DFT results

MnP-type NiSi by PET-OMat-S (machine-learned potential) => ΔHf -0.48 eV per atom [measured: formation enthalpy = -83.9 kJ/mol (298 K)]
PdCuHf2 (Fm-3m, cubic) by HISS => bulk modulus B0 147 GPa
ordered Al0.25Sc0.25In0.5N (C2/m, monoclinic) by PET-OMat-S+D3(BJ) (machine-learned potential) => VRH shear modulus G 113.2 GPa, VRH-averaged elastic modulus E 284.8 GPa, polycrystalline Poisson's ratio ν (Hill average) 0.258, longitudinal sound velocity vl (polycrystalline) 7.248 km/s, transverse sound velocity vt of the polycrystalline aggregate 4.139 km/s, Debye temperature ΘD from the average sound velocity 611.4 K
TiPtNiZn (I-4m2) by DFT (r2SCAN) => in-plane ρλ product 58.10 10⁻¹⁶ Ω m², ρλ figure of merit for c-axis transport 81.41 10⁻¹⁶ Ω m²
Zn6HfMg (P4/mmm, tetragonal) by PET-OMat-S (machine-learned potential) => ΔHf -0.11 eV per atom
In3As2 (R-3m, rhombohedral), in the Sc3As2 lattice by hybrid DFT (HSE06) (remark: without LO-TO splitting) => top zone-centre optical mode 162 cm-1
CGe3 (P-4m2) by OFR2 => volume 16.9 Å^3/atom
NiPdSb (F-43m, cubic), in the AuNiSb lattice by MS1 => theoretical electronic band gap 0.00 eV
AlNiRuTi (P4mm, tetragonal) by DFT (r2SCAN) => Debye temperature ΘD from the average sound velocity 520.3 K
NaRhSe2 (R3m) by mBEEF => ΔHf -0.79 eV per atom
As2OSe2 (C2/m, monoclinic) by HSE06+D3(BJ) => ΔHf -0.34 eV per atom
YLu3S8 (P1), on the lattice of YSc3S8 by DFT (r2SCAN) => min. optical phonon freq. at Γ (imag. as negative) 64.47 cm-1, average high-frequency dielectric constant 6.752, isotropically averaged refractive index n(λ → ∞) 2.598
In4NPAs2 (R3m, rhombohedral) by SevenNet-0 (machine-learned potential) => elastic stiffness constant C44 10.85 GPa, polycrystalline Poisson's ratio ν (Hill average) 0.364, Vickers hardness (empirical model) 2.491 GPa, longitudinal sound velocity vl (polycrystalline) 3.772 km/s, transverse sound velocity vt of the polycrystalline aggregate 1.746 km/s, Debye temperature ΘD from the average sound velocity 200.0 K
Heusler AlCu2Ti, +2% (110) biaxial strain by DFT (r2SCAN) => min. optical phonon freq. at Γ (imag. as negative) 124.5 cm-1
ordered In0.25Ga0.25Al0.5P (I-4, tetragonal) by DFT (r2SCAN) => volume 21.6 Å^3/atom
Sn2HfGeO8 (Imm2, orthorhombic) by DFT (PBEsol) => conduction-band effective mass 0.26 m_e
NiSrSi2 (R3m, rhombohedral) by DFT (PBEsol) => min. optical phonon freq. at Γ (imag. as negative) 117.8 cm-1, phonon contribution to the basal-plane electrical resistivity at 300 K 22.20 μΩ cm, phonon-limited resistivity along the c axis at 300 K 66.28 μΩ cm, electron-phonon coupling constant λ 0.346, electronic MFP λe (T = 300 K) 8.981 nm
NiHf4 (I4/m, tetragonal), at 6 GPa by DFT (r2SCAN) => a-axis lattice constant 7.651 Å, unit-cell parameter c 3.185 Å, calculated density 13.77 g/cm3, mean distance to the closest neighbouring atom 2.725 Å, mean Ni-site bond distance (CN = 8) 2.725 Å
AlCaSb (I4/mmm, tetragonal) by HSE12s => theoretical electronic band gap 0.00 eV
CuZr2As4 (P-4m2, tetragonal), +1.5% biaxial strain parallel to (001), zero out-of-plane strain by MACE-MPA-0 (machine-learned potential) (remark: without LO-TO splitting) => top zone-centre optical mode 199 cm-1
ordered BeHg2Te0.5Se2.5 (Cm, monoclinic), -4.5% biaxial strain parallel to (001), zero out-of-plane strain by WC => theoretical minimum vertical band gap 0.223 eV
L12 Pt3Mn by DFT (PBEsol) => volume 14.5 Å^3/atom [measured: volume = 14.83 Å³/atom (diffraction)]
AgMgSe2O6 (C2/m, monoclinic), under uniaxial strain of +1.2% in the [100] direction by DFT (r2SCAN) => average DOS within approximately ±0.2 eV of the Fermi level 0.240 states/eV per atom, strain energy 0.180 meV atom⁻¹, uniaxial tensile stress (negative in compression) 0.354 GPa
Cs2SnCl2I2 (I4/mmm), +1.6% biaxial strain in the (100) plane by PET-OMAD-S+D3(BJ) (machine-learned potential) => strain energy 2.501 meV atom⁻¹, half-trace of the in-plane stress tensor (compression negative) 0.617 GPa
AlZrSb2 (Amm2, orthorhombic) by DFT (PBEsol) => average DOS within approximately ±0.2 eV of the Fermi level 0.301 states/eV per atom, mean Fermi velocity ⟨vF⟩ 6.487 10⁵ m/s, VRH shear modulus G 50.72 GPa, VRH-averaged elastic modulus E 127.5 GPa, orientationally averaged unscreened plasma frequency 4.233 eV, direction-averaged ρλ 22.19 10⁻¹⁶ Ω m²
MgB2GeN4 (I-42m, tetragonal), under uniaxial strain of +2.4% in the [100] direction by MACE-MPA-0 (machine-learned potential) => volume 8.7 Å^3/atom
Rh2MoMg (P4/mmm, tetragonal) by PET-OMat-S (machine-learned potential) => bulk modulus B0 163 GPa
ordered Mg0.25Zn0.75Se (Pm, monoclinic) by DFT (r2SCAN) (remark: without LO-TO splitting) => top zone-centre optical mode 303 cm-1
IrBaSiO6 (P312, trigonal), under uniaxial strain of +2% in the [11-20] direction by DFT (r2SCAN) (remark: without LO-TO splitting) => top zone-centre optical mode 746 cm-1
Al2InAs3 (Imm2, orthorhombic) by DFT (PBEsol) => theoretical electronic band gap 1.03 eV
NaCsS (P-6m2, hexagonal) by vdW-DF3-opt1 (remark: without LO-TO splitting) => top zone-centre optical mode 254 cm-1
ilmenite-type ZnTiO3 (R-3), +2.4% biaxial strain in the (0001) plane, other dimensions held by DFT (PBEsol) => theoretical minimum vertical band gap 3.068 eV [measured: unstrained ZnTiO3 (R-3): band gap = 3.06 eV]